Simulation summary

Task: estimate the HSE06 result for B6C2F12 in R-3.
Answer: calculated Eg^dir 8.31 eV

Task: estimate the HSE06 result for BaNS4V3 in Pmmn.
Answer: calculated Eg^dir 1.12 eV and ρ 4.21 g/cc

Q: What does HSE06 give for BF4OSb in P21?
A: The calculated Eg^dir is 5.77 eV.

Task: estimate the r2SCAN+U result for KNiO2 in C2/m.
Answer: calculated Eg^dir 2.01 eV

Task: estimate the r2SCAN+rVV10 result for BaMo2O6 in C2/c.
Answer: calculated Eg^dir 1.18 eV

Q: What does r2SCAN+rVV10 give for Au3Se2Tl in P-3m1?
A: The calculated Eg^dir is 1.22 eV.

Q: What does r2SCAN+rVV10 give for HgZn2O3 in P21?
A: The calculated Eg^dir is 1.12 eV.

Task: estimate the r2SCAN+rVV10 result for Ag2S3SnZn in P1.
Answer: calculated Eg^dir 1.01 eV

Task: estimate the HSE06 result for AlAsGaP in R3m.
Answer: calculated Eg^dir 2.10 eV and calculated band gap with SOC 2.01 eV

Task: estimate the r²SCAN result for GeMgO2 in Pca21 (NSP calculation).
Answer: calculated Eg^dir 3.99 eV

Task: estimate the HSE06 result for Cs7(CN)Br6 in P1.
Answer: calculated Eg^dir 5.85 eV

Task: estimate the LAK result for LiCaP in P-62m.
Answer: calculated Eg^dir 2.05 eV

Task: estimate the HSE06 result for S6Sn in P-1.
Answer: calculated Eg^dir 1.76 eV

Q: What does HSE06 give for KBi2ScTiOs2O12 in R3?
A: The calculated Eg^dir is 1.78 eV, the ρ is 7.57 g/cc and the E_compound − E_competing phases is 93 meV atom⁻¹.

Task: estimate the r²SCAN result for Al2Cu8O7 in R-3m (NSP calculation).
Answer: calculated Eg^dir 0.36 eV

Task: estimate the r2SCAN+rVV10 result for SiTe2Se2 in P31.
Answer: calculated Eg^dir 1.04 eV

Q: What does r²SCAN give for zinc-blende GeSi in F-43m?
A: The calculated Eg^dir is 2.16 eV.

Q: What does HSE06 give for CHA-type silica?
A: The calculated Eg^dir is 7.56 eV.
In experiments on SiO2 (P42/mnm), the optical gap is 8.75 eV (single crystal, 290 K, optical absorption threshold).

Task: estimate the HSE06 result for scandium aluminate (ScAlO3) in R3c.
Answer: calculated Eg^dir 6.80 eV

Task: estimate the r2SCAN+rVV10 result for MoO5Pt in P-1 (NSP calculation).
Answer: calculated Eg^dir 0.38 eV

Q: What does r2SCAN+U give for O6TiVZr in P212121?
A: The calculated Eg^dir is 1.17 eV.

Task: estimate the HSE06 result for GeS2Se in P212121.
Answer: calculated Eg^dir 2.44 eV

Q: What does HSE06 give for delafossite cuprous chromite?
A: The calculated Eg^dir is 3.53 eV, the ρ is 5.61 g/cc and the E_compound − E_competing phases is -61 meV atom⁻¹.
In experiments on CuCrO2 (R-3m), the smallest direct gap is 3.24 eV (powder, 295 K, diffuse reflectance).

Task: estimate the HSE06 result for Mg2SnGeP4 in Pc.
Answer: calculated Eg^dir 2.39 eV

Task: estimate the r2SCAN+rVV10 result for Cu2Hg2O5 in P1.
Answer: calculated Eg^dir 0.20 eV

Task: estimate the r2SCANh result for LAO (LaAlO3) in P-1.
Answer: calculated Eg^dir 5.06 eV, ρ 5.27 g/cc and E_compound − E_competing phases 207 meV atom⁻¹
Measurements on LaAlO3 (R-3c) find a band gap of 5.6 eV (single crystal, optical measurement). Measurements on LaAlO3 (rhombohedral perovskite, R-3c) find a density of 6.51 g/cm³.

Task: estimate the r2SCAN+U+rVV10 result for Bi2NiO5 in Pbam.
Answer: calculated Eg^dir 1.13 eV

Q: What does r2SCAN+rVV10 give for BePtSe3 in P63/mmc?
A: The calculated Eg^dir is 1.29 eV.

Task: estimate the r²SCAN result for bismuth niobate (BiNbO4) in Imm2.
Answer: calculated Eg^dir 3.85 eV
In the lab, BiNbO4 (P-1) shows a band gap of 3.36 eV (powder, diffuse reflectance).

Task: estimate the r2SCAN+U result for nickel orthosilicate (Ni2SiO4) in Imma.
Answer: calculated Eg^dir 3.68 eV

Task: estimate the HSE06 result for AsS3Sb in P21/c.
Answer: calculated Eg^dir 2.86 eV and calculated band gap with SOC 2.70 eV
As measured, AsS3Sb (amorphous) has an optical gap of 1.93 eV (film, 298 K, indirect allowed Tauc fit, as-prepared, optical transmission).

Task: estimate the r²SCAN result for Mg5S2Se3 in R-3m.
Answer: calculated Eg^dir 3.41 eV